First-principles data

Task: estimate the HSE06 result for a (010) film of Cd2SnO4 (about 10 Å thick, with Zn for the outermost Cd).
Answer: calculated energy band gap 2.54 eV

Task: estimate the r2SCAN result for a MoNTi(110) slab in I4₁md, tetragonal (5.9 Å slab).
Answer: γ_surf 2.84 J/m^2

Q: What does PBE0@PBE give for a neutral Si self-interstitial (Siᵢ) in O₂Si in I4/mcm, tetragonal (simulation box of 24 atoms)?
A: The calculated gap between the highest occupied and lowest unoccupied levels is 3.986 eV.

Task: estimate the PBE result for Fe substituting for Pd (FePd) in AuPd in R-3m, rhombohedral (1/16 substitution).
Answer: DOS near E_F (about ±0.4 eV) 0.683 states/eV per atom, spin polarisation in the vicinity of the Fermi level -15.06 %, total spin magnetic moment of the cell 4.069 μ_B and highest spin moment of any atom 3.323 μ_B

Q: What does r2SCAN give for Ga substituting for Ni (GaNi) in Na₂NiO₂ in C2/m, monoclinic (1/7 substitution)?
A: The lattice parameter a is 5.368 Å, the b-axis length is 9.566 Å, the lattice parameter c is 2.866 Å, the mean dopant–neighbour distance over the 4 closest atoms is 1.896 Å and the change in average atomic volume is 2.438 %.

Q: What does optB88-vdW give for S substituting for Se (SSe) in PdSeTe in P3m1, trigonal (1/9 substitution)?
A: The substitution energy is -0.09 eV.

Q: What does PBEsol give for a HfSi₂(100) slab in Fddd, orthorhombic (3.8 Å slab)?
A: The mean nearest-neighbor separation is 2.515 Å, the z_max − z_min of the slab's atomic positions is 2.354 Å and the separation of the closest pair of atoms is 2.463 Å.

Q: What does rev-vdW-DF2 give for I₈Mg₃Zn in P-3m1, trigonal?
A: The density is 4.746 g/cc, the mean nearest-neighbor separation is 2.897 Å, the lattice parameter a is 8.266 Å, the lattice parameter c is 6.821 Å, the average distance between Mg and its 6 nearest neighbours is 2.922 Å and the average distance between Zn and its 6 nearest neighbours is 2.879 Å.

Task: estimate the PBEsol result for Cs5RbCl6 in P-3m1.
Answer: bulk modulus B_0 15 GPa

Q: What does PBE give for a neutral Pd-on-Na antisite defect (PdNa) in NaO₄Pd₃ in Pm-3n, cubic (simulation box of 32 atoms) (remark: doubtful)?
A: The DOS near E_F (about ±0.4 eV) is 0.548 states/eV per atom.

Q: What does HSE06@PBE give for a 2D slab of α-GeSe (2-layer stack)?
A: The calculated min. direct gap is 1.616 eV.
Experiment gives GeSe (Pnma) a smallest direct gap of 1.52 eV (nanostructure, 4 layers, diffuse reflectance).

Q: What does r2SCAN give for Al₁₁NiTi₄ in P4mm, tetragonal?
A: The DOS near E_F (about ±0.4 eV) is 0.428 states/eV per atom, the spin polarisation in the vicinity of the Fermi level is -3.69 % and the highest spin moment of any atom is 0.653 μ_B.

Q: What does LDA give for N substituting for O (NO) (site 2 of 5) in O₅Pb₂SnZn in P3m1, trigonal (1/20 substitution) (remark: doubtful: the moment doesn't fit the electron count, so bands are partly filled on this k-mesh)?
A: The total spin magnetic moment of the cell is 0.556 μ_B and the highest spin moment of any atom is 0.086 μ_B.

Task: estimate the optB88-vdW result for a (001) slab of AgMg₂ (thickness ≈ 10 Å, Zn substituted for the outermost Mg) (remark: doubtful).
Answer: DOS near E_F (about ±0.2 eV) 0.315 states/eV per atom

Task: estimate the PBEsol result for CdHg₃Te₄ in P-43m, cubic.
Answer: bulk modulus B_0 42 GPa

Q: What does PBE give for a neutral W monovacancy (VW) (site 1 of 3) in N₄TaW₃ in C2, monoclinic (simulation box of 24 atoms)?
A: The mean outward relaxation of the nearest neighbours around the defect is 0.064 Å and the maximum change in position of a host atom is 0.119 Å.